revPBE+D3(BJ) run on tetragonal AgAuO (silver gold oxide) (space group P4/mmm), pressurized to 2.5 GPa finished: DOS near EF (about ±0.2 eV) = 0.228 states/eV per atom, average electron speed at the Fermi level = 7.858 10⁵ m/s
SevenNet-l3i5 (machine-learned potential) run on MgInAlO4 (space group R3m) (remark: without LO-TO splitting) finished: highest optical phonon frequency at Γ = 670 cm-1
PET-OMAD-S (machine-learned potential) run on monoclinic Cd₆SSe₂Te₃ (space group Cm), (001) plane strained biaxially by -1.5% finished: total energy per atom referenced to zero strain = 2.418 meV/atom, mean in-plane normal stress in the tension-positive convention = -0.856 GPa
DFT-PBE run on tetragonal intermetallic Tb₂V₆MnAu (space group P4mm) finished: lattice parameter a = 3.872 Å, lattice constant c = 11.71 Å
EAM (force field) run on tetragonal intermetallic W₃Ni₂ (space group I4/mmm) (remark: doubtful: it relaxed to a cell whose proportions differ from the given one's by over 8%; without LO-TO splitting) finished: highest optical phonon frequency at Γ = 230 cm-1
DFT-PBEsol run on orthorhombic intermetallic Ag₃Cu₂NiSn₂ (space group Pmm2), (001) plane strained biaxially by -2.25% finished: DOS near EF (about ±0.2 eV) = 0.335 states/eV per atom, total energy per atom referenced to zero strain = 7.387 meV/atom, mean in-plane normal stress in the tension-positive convention = -3.124 GPa
DFT-PBE run on monoclinic CO₈Si₂Sn (space group C2), (010) plane strained biaxially by +3% finished: average electron effective mass = 0.72 mₑ
DFT-PBEsol run on In2GeSiO7 (space group Cm), +4.5% shear strain between [001] and [010] finished: mean nearest-neighbor separation = 1.762 Å, shortest O–neighbor distance in the first coordination shell = 1.613 Å, longest O–neighbour distance in the first coordination sphere = 1.765 Å
hybrid DFT (HSE06) run on cubic CaHfNaNbO₆ (space group F-43m) finished: calculated direct band gap = 3.948 eV
DFT-PBE run on SrSnO3 (space group Imma) finished: volume per atom = 13.7 Å^3/atom [lab value: SrSnO3 (Pnma): volume 13.07 Å³/atom (diffraction)]
DFT-PBE run on trigonal intermetallic Mo₂Pt₃ (space group P-3m1) finished: DOS near EF (about ±0.2 eV) = 1.267 states/eV per atom
DFT (LDA) run on beta-Ti3Au (space group Pm-3n), +2% biaxial strain in the (001) plane finished: volume per atom = 16.0 Å^3/atom [lab value: unstrained Ti3Au (Pm-3n): volume 16.54 Å³/atom (diffraction)]